Computed values

| Formula | Space group | System | Theory | Remark | Result | observed |
|---|---|---|---|---|---|---|
| ZnSnO3 | C2/m, No. 12 | - | r²SCAN | - | E_f -1.7 eV/atom | - |
| Cs2TeCl3Br3 | R3m | - | DFT-LDA | doubtful: it includes the strain energy of another functional's geometry | E_f -1.5 eV/atom | - |
| AuInO3 | C2/c | - | GGA-PBE | doubtful | mean nearest-neighbour distance 2.049 Å | - |
| Ga2SeS | P21/m, No. 11 | - | PET-OMAD-S+D3(BJ) (machine-learned potential) | without LO-TO splitting | top zone-centre optical mode 341 1/cm | GaSe0.5S0.5 (alloy, layered hexagonal, P63/mmc): highest zone-centre phonon 340 cm⁻¹ (Raman spectroscopy) |
| In3GaS6 | R3, No. 146 | biaxially strained by -3% in the (0001) plane | GGA-PBEsol | - | electron effective mass m* 0.09 mₑ | - |
| Si7C | P-43m | -4.5% biaxial strain in the (001) plane | Tersoff (force field) | - | V/N 16 Å^3/atom | - |
| CoNiC2O6 | R-3 | +0.8% biaxial strain in the (10-10) plane | GGA-PBE | - | total magnetic moment per atom 0.1 μB per atom | - |
| Si2CGe | Cm, No. 8 | biaxially strained by -2% in the (010) plane | GGA-PBEsol | - | V/N 15 Å^3/atom | - |
| Pr2CoTiO6 | Fm-3m, No. 225 | - | GGA-PBEsol | doubtful | spin polarization near EF 99.96 % | - |
| CdO | Fm-3m | - | DFT-LDA | - | B0 163 GPa | bulk modulus 140 GPa |
| Hf3ZrCN3 | I4mm, No. 107 | - | MACE-MPA-0 (machine-learned potential) | - | c44 146.2 GPa; Poisson's ratio νH in the Hill approximation 0.254; longitudinal wave velocity of the polycrystalline aggregate 6.572 km s⁻¹; S-wave velocity of the polycrystalline material 3.773 km s⁻¹; Debye temperature derived from elastic moduli 546.2 K | - |
| 1T-NiTe2 | P-3m1, No. 164 | uniaxial [0001] strain of -2% | GGA-PBE | - | theoretical energy band gap 0.0 eV | unstrained NiTe2 (P-3m1): band gap 0 eV (a metal, no gap) |
| SrSbP | P4/nmm | +2.4% biaxial strain in the (001) plane | r²SCAN | - | lattice parameter along the a axis 4.552 Å; lattice parameter c 8.785 Å; ρ_calc 4.384 g cm⁻³; mean nearest-neighbour distance 2.645 Å; minimum first-shell distance around Sr 3.020 Å; longest Sr bond length in the first coordination shell 3.308 Å | - |
| Cs2Ge2Cl3Br3 | Cm, No. 8 | - | HSE06@PBE | - | theoretical direct band gap 1.285 eV | - |
| Ba2PbSnO6 | Fm-3m, No. 225 | 6 GPa | GGA-PBEsol | - | V/N 14 Å^3/atom | - |
| Nb2WTiO8 | Pmmm, No. 47 | - | GGA-PBE | - | density of states within about 0.4 eV of the Fermi energy 0.518 states/eV per atom | - |
| B2PSb | R3m, No. 160 | 8 GPa | PET-MAD-S 1.6 (machine-learned potential) | without LO-TO splitting | top zone-centre optical mode 834 1/cm | - |
| cubic perovskite CaSnO3 | - | - | PBE0 | - | theoretical energy band gap 4.3 eV | CaSnO3 (perovskite, Pnma): optical gap 4.44 eV |
| Ni3WO6 | R3, No. 146 | - | GGA-PBE | doubtful | electron effective mass m* 2.70 mₑ | - |
| Nowotny–Juza LiZnAs | - | - | GGA-PBEsol | - | B0 60 GPa | - |
| wolframite-type ScTaO4 | - | biaxially strained by -3% in the (001) plane | PET-MAD-S 1.6+D3(BJ) (machine-learned potential) | - | lowest zone-center optical phonon frequency (negative if imaginary) 114.2 1/cm | - |
| Ti8Si5Ge3 | Pm | - | GGA-PBEsol | - | lattice parameter along the a axis 8.385 Å; unit cell dimension b 3.607 Å; lattice parameter c 8.696 Å; ρ_calc 5.219 g cm⁻³; mean nearest-neighbour distance 2.600 Å; conventional unit-cell parameter β 116.3 deg | - |
| SiO2 | P3121, No. 152 | biaxially strained by +1.2% in the (0001) plane | HSE06+D4 | - | theoretical direct band gap 8.070 eV | unstrained SiO2 (P42/mnm): optical gap 8.75 eV (single crystal, 290 K, optical absorption threshold) |
| Sr2F3Cl | R3m, No. 160 | - | HSE06@PBE | - | theoretical energy band gap 7.4 eV | - |
| Ag2Ti7Mn2O19 | C2/m, No. 12 | - | r²SCAN | - | largest local magnetic moment (spin contribution) 3.050 Bohr magnetons | - |
| W3MoO12 | P4, No. 75 | biaxially strained by -2.4% in the (100) plane | GGA-PBEsol | - | total energy per atom referenced to zero strain 11.15 meV per atom; average in-plane normal stress (+ tensile, − compressive) -5.612 GPa | - |
| RuFeS4 | P2/m, No. 10 | biaxially strained by +1.5% in the (010) plane | HSE | - | theoretical direct band gap 2.274 eV | - |
| FePtNi2 | P3m1, No. 156 | - | GGA-PBEsol | - | density of states within about 0.2 eV of the Fermi energy 1.219 states/eV per atom; average Fermi velocity 2.529 10⁵ m/s; spin polarization near EF -69.19 %; largest local magnetic moment (spin contribution) 2.769 Bohr magnetons | - |
| GeC | R3m, No. 160 | - | GGA-PBEsol | - | V/N 12 Å^3/atom | - |
| Bi4AsO4I | C2/m, No. 12 | - | GGA-PBEsol | - | E_f -0.9 eV/atom | - |
| Sc2In3AlN6 | Fmmm | Fmmm order with 67% unlike pairs | r²SCAN | - | E_f -0.8 eV/atom | - |
| Co3Pd2Ni2 | R3m, No. 160 | - | rVV10 | - | density of states within about 0.2 eV of the Fermi energy 1.321 states/eV per atom; spin polarization near EF -72.40 %; largest local magnetic moment (spin contribution) 1.798 Bohr magnetons | - |